crystal; space group; system; method; remark; result; measured
CsAlH4; No. 36; -; PBE; -; "density ρ 2.677 g/cc; average distance from each atom to its closest neighbor 1.891 Å; a-axis lattice constant 3.874 Å; unit-cell parameter c 6.842 Å; minimum distance from Al to any other atom 1.621 Å"; -
α-quartz GeO2; No. 154; -; PBE; -; "density ρ 4.031 g/cc; average distance from each atom to its closest neighbor 1.766 Å; a-axis lattice constant 5.089 Å; unit-cell parameter c 5.766 Å; minimum distance from Ge to any other atom 1.766 Å"; density 4.228 g/cm³ (α-quartz type, 298 K), a = 4.99, c = 5.65 Å (α, quartz type (C8))
HfZr2Ta2N5; No. 166; -; PBEsol; -; "density ρ 11.82 g/cc; average distance from each atom to its closest neighbor 2.219 Å; a-axis lattice constant 3.158 Å; unit-cell parameter c 38.68 Å; mean Ta-site bond distance (CN = 6) 2.204 Å"; -
cubic perovskite PbTiO3; -; optimized from Pm-3m input geometry; r2SCAN; doubtful; density ρ 8.230 g/cc; PbTiO3 (tetragonal, P4mm): density 7.94 g/cm³ (calculated from crystal structure)
HfCrN2; P4/mmm; -; PBE; -; "density ρ 10.11 g/cc; average distance from each atom to its closest neighbor 2.185 Å; a-axis lattice constant 3.118 Å; unit-cell parameter c 4.370 Å; mean Cr-site bond distance (CN = 6) 2.198 Å"; -
InBPAs; P3m1; -; PBEsol; -; "density ρ 5.040 g/cc; average distance from each atom to its closest neighbor 2.148 Å; a-axis lattice constant 3.712 Å; unit-cell parameter c 6.393 Å; mean B-site bond distance (CN = 4) 2.168 Å"; -
tetragonal BaTiO3; No. 99; -; PBEsol; -; "density ρ 6.102 g/cc; average distance from each atom to its closest neighbor 2.083 Å; a-axis lattice constant 3.957 Å; unit-cell parameter c 4.053 Å; mean Ba-site bond distance (CN = 8) 2.789 Å"; density 6.02 g/cm³ (perovskite), a = 3.992, c = 4.038 Å (tetragonal perovskite, 300 K, high-resolution XRD)
rock salt HfN; -; -; PBE; -; "density ρ 13.59 g/cc; average distance from each atom to its closest neighbor 2.274 Å; a-axis lattice constant 4.548 Å; mean Hf-site bond distance (CN = 6) 2.274 Å"; density 14 g/cm³ (theoretical density), a = 4.518 Å (fcc)
InAlNAs; No. 25; -; r2SCAN; -; "density ρ 5.253 g/cc; average distance from each atom to its closest neighbor 2.144 Å; a-axis lattice constant 3.447 Å; lattice parameter b 3.914 Å; unit-cell parameter c 5.407 Å; mean N-site bond distance (CN = 4) 2.101 Å"; -
Pb2SnTiO6; No. 25; -; PBE; -; "density ρ 8.130 g/cc; average distance from each atom to its closest neighbor 2.063 Å; a-axis lattice constant 4.030 Å; lattice parameter b 7.990 Å; unit-cell parameter c 4.294 Å; mean Sn-site bond distance (CN = 6) 2.093 Å"; -
Re3MoTe8; No. 187; -; rev-vdW-DF2; -; "density ρ 9.007 g/cc; average distance from each atom to its closest neighbor 2.710 Å; a-axis lattice constant 3.632 Å; unit-cell parameter c 27.04 Å; mean Re-site bond distance (CN = 6) 2.698 Å"; -
Fe2Pt; No. 164; -; PBEsol; -; "density ρ 13.07 g/cc; average distance from each atom to its closest neighbor 2.587 Å; a-axis lattice constant 2.653 Å; unit-cell parameter c 6.392 Å; mean Pt-site bond distance (CN = 12) 2.656 Å"; -
ZrTa3Si4; No. 47; -; r2SCAN; -; "density ρ 9.541 g/cc; average distance from each atom to its closest neighbor 2.621 Å; a-axis lattice constant 3.597 Å; lattice parameter b 3.794 Å; unit-cell parameter c 9.520 Å; mean Zr-site bond distance (CN = 12) 2.875 Å"; -
MgHg4O5; R3m; -; PBE; -; "density ρ 8.860 g/cc; average distance from each atom to its closest neighbor 2.151 Å; a-axis lattice constant 3.554 Å; unit-cell parameter c 46.60 Å; mean Hg-site bond distance (CN = 4) 2.282 Å"; -
Nb6GaAl; No. 200; -; PBEsol; -; "density ρ 8.059 g/cc; average distance from each atom to its closest neighbor 2.616 Å; a-axis lattice constant 5.127 Å; mean Nb-site bond distance (CN = 14) 2.979 Å"; -
SnGeBi2Te5; P1; P1 order with 44% unlike pairs; PBEsol; -; "density ρ 7.152 g/cc; average distance from each atom to its closest neighbor 2.947 Å; a-axis lattice constant 7.496 Å; lattice parameter b 7.555 Å; unit-cell parameter c 11.49 Å"; -